DFT results

At the PBE+D3 level, α-Li2O shows an elastic constant C33 of 220 GPa, an elastic constant C44 of 68.2 GPa and an elastic constant C66 of 68.2 GPa. Measurements on it find a C44 of 59 GPa (300 K, inelastic neutron scattering).

At the r2SCAN0 level, B4Re (space group P63/mmc) shows an elastic constant C33 of 1133 GPa, an elastic constant C44 of 220 GPa and an elastic constant C66 of 265 GPa.

According to DFT-LDA, β-AgI has an elastic constant C33 of 56.9 GPa, an elastic constant C44 of 6.0 GPa and an elastic constant C66 of 6.8 GPa. In the lab, it shows a C33 of 35.4 GPa (β, single crystal, 298 K, constant electric field), a C44 of 3.73 GPa (295 K) and a C66 of 3.99 GPa (wurtzite, 298 K).

At the optB86b-vdW level, hausmannite (Mn3O4) shows an elastic constant C33 of 150 GPa, an elastic constant C44 of 42.0 GPa and an elastic constant C66 of 24.0 GPa.

At the rVV10 level, åkermanite (Ca2MgO7Si2) shows an elastic constant C33 of 158 GPa, an elastic constant C44 of 26.9 GPa and an elastic constant C66 of 59.3 GPa. In the lab, it shows a C33 of 151 GPa (295 K, piezoelectric resonance), a C44 of 30 GPa (295 K, piezoelectric resonance) and a C66 of 54 GPa (295 K, piezoelectric resonance).

According to revPBE, dolomite (C2CaMgO6) has an elastic constant C33 of 98.6 GPa, an elastic constant C44 of 32.8 GPa and an elastic constant C66 of 57.3 GPa. In the lab, it shows a C33 of 115 GPa (Brillouin scattering) and a C44 of 39.1 GPa (Brillouin scattering).

At the r2SCAN+D4 level, cubic KO3Ta shows an elastic constant C33 of 468 GPa, an elastic constant C44 of 108 GPa and an elastic constant C66 of 108 GPa. Experimentally, it has a C44 of 109 GPa (at room temperature).

According to B3LYP, hexagonal B2Ti has an elastic constant C33 of 465 GPa, an elastic constant C44 of 248 GPa and an elastic constant C66 of 291 GPa. When it is measured, the C33 is 458.1 GPa (single crystal, 300 K), the C44 is 260 GPa (single crystal, dynamic resonance) and the C66 is 299 GPa (single crystal, 300 K, rectangular parallelepiped resonance).

According to BEEF-vdW, helvite (Be3Mn4O12SSi3) has an elastic constant C33 of 158 GPa, an elastic constant C44 of 52.5 GPa and an elastic constant C66 of 52.5 GPa.

According to optB86b-vdW, D03 Fe3Ga (space group Fm-3m) has an elastic constant C33 of 204 GPa, an elastic constant C44 of 142 GPa and an elastic constant C66 of 142 GPa.

At the r2SCAN0 level, cubanite (CuFe2S3) (space group Pnma) shows an elastic constant C33 of 107 GPa, an elastic constant C44 of 24.2 GPa and an elastic constant C66 of 19.0 GPa.

According to r2SCAN+D4, AlCV2 MAX phase has an elastic constant C33 of 354 GPa, an elastic constant C44 of 162 GPa and an elastic constant C66 of 134 GPa.